Calculated properties

In3AlN3As (Pmm2)
functional: HSE
volume: 16.8 Å^3/atom

ZrCu₂Ge₂ (I4/mmm, no. 139)
functional: HSE
volume: 15.5 Å^3/atom

CdSn2ZnO4 (Pm)
functional: r²SCAN
volume: 15.5 Å^3/atom

Ta₅VN₆ (P-6, no. 174)
functional: N12
volume: 10.8 Å^3/atom

CaCrO₄ (I4₁/amd, no. 141)
functional: PET-OMAD-S (machine-learned potential)
volume: 13.5 Å^3/atom
experimental value: volume = 13.89 Å³/atom (diffraction)

LiCuGa₂S₄ (I-4, no. 82)
functional: SevenNet-0 (machine-learned potential)
volume: 19.6 Å^3/atom

ZrHf₂NbN₄ (P4/mmm, no. 123)
functional: GGA-PBEsol
volume: 11.3 Å^3/atom

Zr3HfCu2 (P4/mmm)
functional: r²SCAN
volume: 19.1 Å^3/atom

Sr2LaSbO6 (C2/m)
functional: HSE
volume: 15.1 Å^3/atom

NiPtF₆ (R-3, no. 148)
functional: HSEsol
volume: 11.9 Å^3/atom
experimental value: volume = 12.00 Å³/atom (diffraction)

BClBrI (P2₁/m, no. 11), at a pressure of 2 GPa
functional: PET-OMat-S+D3(BJ) (machine-learned potential)
volume: 27.2 Å^3/atom

ordered Mg₀.₅Cd₀.₂₅Zn₀.₂₅Se (R3m, no. 160)
functional: DFT-LDA
volume: 24.9 Å^3/atom